Calculated properties

Within PBEsol on HSE06 bands + spin-orbit coupling, rhombohedral NaS2Y (R-3m) is found to have a directionally averaged electron mobility at 300 K of 39.27 cm²/Vs, a basal-plane electron mobility at 300 K of 43.13 cm²/Vs and a μe along c at 300 K of 31.53 cm²/Vs.
orthorhombic Cd3Te4Zn (Pmm2) was studied in rSCAN (remark: doubtful: it includes the strain energy of another functional's geometry), where its enthalpy of formation equals -0.55 eV per atom.
hexagonal BaLiP (P-6m2) was studied in PET-MAD-S 1.6 (machine-learned potential), where its enthalpy of formation equals -1.08 eV per atom.
Within DFT-r2SCAN, triclinic BiO12Sb5W (P1) is found to have a ρ of 6.442 g/cm^3, an avg. NN distance rNN of 1.962 Å, a length of lattice vector a of 6.832 Å, a b of 6.967 Å, a lattice constant c of 6.980 Å and an average bond length from Bi to its 7 closest atoms of 2.562 Å.
InAl3Sb4 (P3m1) was studied in DFT (LDA), where its theoretical VBM–CBM gap equals 0.62 eV.
Within DFT-HSE06, tetragonal Ag2CdSe4 (I41/a) (P = 8 GPa) is found to have a theoretical minimum direct energy gap of 1.256 eV.
A15 Fe (Pm-3n) was studied in MEAM (force field), where its V/N equals 12.0 Å³ per atom. As measured, Fe (Im-3m) has a volume of 11.84 Å³/atom (diffraction).
orthorhombic Ta2TiW3 (Cmmm) was studied in MACE-MPA-0 (machine-learned potential), where its G_VRH equals 79.35 GPa, its polycrystalline Young's modulus (Hill) equals 214.9 GPa, its Poisson's ratio (Hill) equals 0.354, its vL (polycrystal) equals 4.698 km/s, its transverse acoustic velocity vT in polycrystalline form equals 2.233 km/s and its Debye temperature derived from elastic moduli equals 292.5 K.
tetragonal InLaOY2 (P4/mmm) was studied in DFT-r2SCAN, where its ρ0λ along c equals 15.73 10⁻¹⁶ Ω m².
tetragonal Ru2Si2SrY (P4mm) was studied in BEEF-vdW, where its enthalpy of formation equals -0.64 eV per atom.
tetragonal AgCu2Li2 (I4/mmm) was studied in r2SCAN+SOC (remark: doubtful: it includes the strain energy of another functional's geometry), where its E_mix (ref. Ag3Cu2 and Li3Cu2, both I4/mmm) equals -63.60 meV/atom.
orthorhombic Hf3N4Nb (Pmmm) was studied in r2SCAN+rVV10, where its DOS within ~0.2 eV of EF equals 0.311 states/eV per atom.